DFT results

1. ScB3N4 (Imm2), at 3 GPa: rev-vdW-DF2 volume 9.7 Å³/atom
2. Ga6P5As (P3m1): PBEsol+D3 volume 20.7 Å³/atom
3. Al2Rh6Nb3Ti (P-3m1): DFT (r2SCAN) volume 15.1 Å³/atom
4. NbTaO5 (Pmn21), uniaxial strain ε = +2% along [001]: DFT-PBE volume 14.3 Å³/atom
5. double perovskite MoZnBa2O6: DFT-PBE volume 13.7 Å³/atom
6. ZrO2 (P42/nmc), +2.4% biaxial strain in the (001) plane: DFT-PBEsol volume 11.5 Å³/atom; vs expt.: unstrained ZrO2 (P42/nmc): volume 11.13 Å³/atom (diffraction)
7. GeSi4C5 (R3m): GFN1-xTB (tight binding) volume 11.5 Å³/atom
8. GaRu2P (P21): MACE-MPA-0 (machine-learned potential) volume 13.8 Å³/atom
9. GaAl2As3 (P3m1): GFN1-xTB (tight binding) volume 22.4 Å³/atom
10. HfTiSi2O8 (Pm): DFT-PBE volume 9.8 Å³/atom
11. CuSbS2 (R3m), at 8 GPa: vdW-DF2 (remark: doubtful: it relaxed to a cell whose proportions differ from the given one's by over 8%) volume 22.7 Å³/atom; vs expt.: CuSbS2 (Pnma) at ambient pressure: volume 20.70 Å³/atom (diffraction)
12. VCr2AlO6 (R3), +2% biaxial strain in the (0001) plane: SevenNet-0+D3(BJ) (machine-learned potential) (remark: not the ground state) volume 10.1 Å³/atom